{"compound": "CuCrTiS4", "space_group": "Ima2", "method": "MACE-MPA-0 (machine-learned potential)", "volume per atom [A^3/atom]": 17.8}
{"compound": "KLaHf2O6", "space_group": "Amm2", "system": "relaxed from orthorhombic Amm2", "method": "PBE", "volume per atom [A^3/atom]": 14.1}
{"compound": "ordered AlP0.8As0.2", "space_group": "I-4", "method": "PET-OMat-S (machine-learned potential)", "volume per atom [A^3/atom]": 21.4}
{"compound": "GeSnSSe", "space_group": "R3m", "system": "under 2 GPa pressure", "method": "PBEsol", "volume per atom [A^3/atom]": 22.0}
{"compound": "rock-salt ScSe", "space_group": "Fm-3m", "method": "PET-MAD-S 1.6 (machine-learned potential)", "volume per atom [A^3/atom]": 20.3, "measured": "volume = 20.09 Å³/atom (diffraction)"}
{"compound": "ordered Cd0.5Zn0.5O", "space_group": "R3m", "system": "under 4 GPa pressure", "method": "PBEsol", "volume per atom [A^3/atom]": 13.5}
{"compound": "rutile-type ZrO2", "method": "SevenNet-0 (machine-learned potential)", "volume per atom [A^3/atom]": 13.4, "measured": "ZrO2 (P21/c): volume = 11.72 Å³/atom (diffraction)"}
{"compound": "Pt3GeSi", "space_group": "Cmcm", "method": "MACE-MPA-0 (machine-learned potential)", "volume per atom [A^3/atom]": 15.7}
{"compound": "Mo2SSe2Te", "space_group": "Pm", "method": "r2SCAN+D3(BJ)", "volume per atom [A^3/atom]": 21.0}
{"compound": "In2Ga2As3Sb", "space_group": "Pm", "method": "PBEsol+D3(BJ)", "volume per atom [A^3/atom]": 25.9}
{"compound": "CdZnW2O8", "space_group": "P2", "system": "+2.4% strain applied along the [100] axis", "method": "PBE", "volume per atom [A^3/atom]": 12.4}
{"compound": "NiCuAl", "space_group": "Imm2", "method": "PET-OMat-S (machine-learned potential)", "volume per atom [A^3/atom]": 12.1}